Ti3Ru2OsP3 [Pnma, #62] was studied in r²SCAN+rVV10, where its K_0 equals 244 GPa.
ScHfRuIr [F-43m, #216] was studied in r2SCAN, where its K_0 equals 195 GPa.
Within r2SCAN, TiZn3Si [P4/nmm, #129] is found to have a K_0 of 117 GPa.
Within r2SCAN, LiTi6N7 [R-3, #148] is found to have a K_0 of 267 GPa.
Within r2SCAN, NdNbO4 [C2/c] is found to have a K_0 of 125 GPa.
Within r²SCAN+rVV10, PbGe4Si3 [I-42m, #121] is found to have a K_0 of 74 GPa.
FeCo3Ni2 [Cmmm] was studied in r2SCAN, where its K_0 equals 207 GPa.
Sc2Zr2GeO6(BO3)2 [C2, #5] was studied in r2SCAN, where its K_0 equals 197 GPa.
MnAlSi [I4mm, #107] was studied in r²SCAN+rVV10, where its K_0 equals 191 GPa.
Bi2SeS2 [R3m, #160] was studied in r²SCAN+rVV10, where its K_0 equals 35 GPa.
Hf3Ti2SnB8 [P-6m2, #187] was studied in r2SCAN, where its K_0 equals 215 GPa.
Within r2SCAN, Li10ZnP4 [P-43m, #215] is found to have a K_0 of 47 GPa.
Within r2SCAN, LaDyTi2O5S2 [I4mm, #107] is found to have a K_0 of 136 GPa.
As measured, GeSe (Pnma) has a bulk modulus of 37.9 GPa. GeSe (germanium selenide) [Pnnm, #58] was studied in r²SCAN+rVV10, where its K_0 equals 29 GPa.
Within r2SCAN, Cu2AgSi3P3S3 [P31m, #157] is found to have a K_0 of 91 GPa.
YCBr [C2/m] was studied in r²SCAN+D4, where its K_0 equals 30 GPa.